[GGA-PBE] CaMnBi2 (I-4m2), +4.5% uniaxial strain along [100]: magnetization M = 0.00 Bohr magnetons per atom
[MACE-MPA-0 (machine-learned potential)] rhombohedral TaTiN₂ (R3̄m, #166): volume = 10.1 Å³/atom
[SevenNet-0 (machine-learned potential)] tetrataenite (FeNi): volume = 11.3 Å³/atom; vs experiment: volume 11.49 Å³/atom (diffraction)
[GGA-PBE] PtZnSn2 (P-3m1): a-axis length = 4.395 Å, lattice parameter c = 5.230 Å, density = 9.451 g/cm³, average nearest-neighbor distance = 2.702 Å